Crystal	Space group	Method	Remark	Result	observed
ZrI3	P63/mcm	r2SCAN+rVV10	-	volume 38 A^3/atom	volume 37.78 Å³/atom (diffraction)
Ni2PtIn5	R-3m	isotropic Eliashberg theory in PBEsol	-	T_c (isotropic Migdal–Eliashberg) 0.0 K	-
InCsH4	I4_1/amd, tetragonal	HSE06	-	calculated minimum direct band gap 5.13 eV	-
Al2BaTeI6	P-1, triclinic	G0W0 with spin-orbit coupling	-	calculated E_g 4.8 eV	-
beta-TeO2	Pbca, orthorhombic	r2SCAN, of the electrons alone, at long wavelengths	-	birefringence δ 0.312; refractive index 2.199	size of the birefringence 0.35 (tellurite, single crystal, at 671 nm), refractive index 2.18 (tellurite, orthorhombic, at 671 nm)
Be2LaSi2	I4/mmm, tetragonal	anisotropic Eliashberg theory in PBEsol	-	critical temperature within the anisotropic Migdal–Eliashberg formalism 3.7 K	-
HfB	Cmcm, orthorhombic	r2SCAN+rVV10	-	volume 13 A^3/atom	-
GaCsF3	P-3m1, trigonal	r²SCAN	with a line 86% as strong at 293 cm⁻¹	wavenumber of the most intense Raman band in the 120–400 cm⁻¹ region 141 cm^-1	-